Computed values

[rev-vdW-DF2] hexagonal As1 Ni2 Te2 in P63/mmc: ΔHf = -0.25 eV atom⁻¹
[r²SCAN] triclinic La17 O36 Ru1 Sn6 in P1: theoretical density = 5.95 g/cm^3, energy relative to competing phases = 170 meV/atom, cohesion energy = 6.24 eV atom⁻¹
[r2SCAN+D4] Ge3Te4 in R-3m: theoretical density = 6.30 g/cm^3, energy relative to competing phases = 35 meV/atom, density of states at the Fermi energy = 0.62 per eV per atom
[the study of a defect (r2SCAN, along one configuration coordinate)] Sr2HfO4 in P42/ncm, Ho on Hf's site: full width at half maximum of the defect emission at room temperature = 0.61 eV, defect electron-phonon coupling strength (Huang-Rhys S) = 24.7
[r²SCAN] SrLaTa2O3N3 in Pc: net magnetic moment μ = 0.00 μB per atom
[r2SCAN+rVV10] orthorhombic As1 In1 Se1 in Pnma: calculated Eg (freestanding monolayer) = 1.42 eV
[HSE] alpha-Si3N4 in P31c: calculated direct band gap = 6.21 eV, theoretical density = 3.19 g/cm^3, energy relative to competing phases = -509 meV/atom [measured: optical gap = 5.6 eV (powder, diffuse reflectance edge), density = 3.18 g/cm³ (α hexagonal, theoretical density)]
[the study of adsorption in the RPA (on RPBE's orbitals and structures)] TmPd6Bi in Fm-3m, (111) surface, sites: 2: ΔE_RPA(top − best non-top site) for CO = 0.17 eV